Calculated properties

Crystal & Space group & Case & Functional & Remark & Result & expt. \\
\hline
Sc₂InS & R3̄m & -3% [11̄00] uniaxial strain & r²SCAN+D3(BJ)-ATM & - & computed band gap Eg 0.0 eV & - \\
Sc₂Mn₂Ga₂C & C2/m & - & DFT-PBEsol & - & lattice parameter a 10.35 angstrom; unit cell dimension b 3.278 angstrom; c 6.958 angstrom; mass density 5.871 g cm⁻³; average nearest-neighbor distance 2.134 angstrom; conventional unit-cell parameter β 122.7 degrees & - \\
Sr₃Pt & P6₃22 & - & DFT-PBEsol & doubtful: the average over energy may be far from the value at the Fermi level itself, and can even change the other way & density of states within about 0.2 eV of the Fermi energy 0.508 states/eV per atom & - \\
Co₂Pd₆Ni & Fmmm & under biaxial strain of +1.5% in the (001) plane, other dimensions fixed & DFT (r2SCAN) & - & average nearest-neighbor distance 2.629 angstrom; shortest Pd–neighbor distance in the first coordination shell 2.624 angstrom; largest Pd–ligand distance in the first coordination shell 2.872 angstrom & - \\
NaBa2Sr2B3N6 & Fmmm & on the lattice of NaSr2Pb2B3N6 & DFT (r2SCAN) & - & conduction-band effective mass 0.40 m₀ & - \\
Ti₄W₅ & I4/mmm & - & DFT (LDA) & - & volume per atom 15 Å³ per atom & - \\
PbVS₃ & Cmc2₁ & in the unit cell of BaVS₃ & DFT-PBEsol & - & density of states within about 0.2 eV of the Fermi energy 0.453 states/eV per atom; spin polarization around the Fermi energy 69.84 %; largest single-site spin moment (m_max) 0.674 μB & - \\
thiourea (CH₄N₂S) & Pnma & at 4 GPa & rVV10 & doubtful & harmonic average of the effective mass of holes over crystal directions 1.015 m₀ & - \\
ordered FeS₀.₂₅Te₀.₇₅ & P4mm & +1.5% biaxial strain parallel to (001) & rev-vdW-DF2 & - & magnetization M 0.5 Bohr magnetons per atom & - \\
GaAl₅P₄As₂ & Cm & - & DFT (LDA) & - & harmonic average of the effective mass of holes over crystal directions 0.337 m₀ & - \\
Ge₃P₄ & P4̄3m & - & PET-OMat-S (machine-learned potential) & - & volume per atom 21 Å³ per atom & - \\
FeNiSe & P3̄m1 & in the unit cell of FeNiTe & rev-vdW-DF2 & - & average nearest-neighbor distance 2.441 angstrom; ⟨d⟩ from the Se site to its 7 NNs 2.618 angstrom & - \\
La₂RhPdB₂N₂ & C2 & - & PET-OMat-S (machine-learned potential) & - & VRH shear modulus G 62.91 GPa; modulus of elasticity (Hill average) 165.1 GPa; highest phonon frequency at q = 0 for the cell used in the calculation 1052 1/cm; energy relative to the P4̄m2 ordering -5.152 meV per atom; Hill-averaged Poisson ratio 0.312; longitudinal sound velocity vl (polycrystalline) 5.455 km/s & - \\
TaSeS & R3̄m & - & DFT (LDA) & - & density of states within about 0.2 eV of the Fermi energy 0.573 states/eV per atom & - \\
ordered GaSe₀.₇₅S₀.₂₅ & P1 & Cm configuration, 39% heteroatomic pairs & HSE06+D3 & - & volume per atom 24 Å³ per atom & - \\
C28H20N2O4 & C2/c & at 3 GPa & HSE06+D3(BJ) & - & volume per atom 8 Å³ per atom & C28H20N2O4 (C2/c) at ambient pressure: volume 9.51 Å³/atom (123 K, diffraction) \\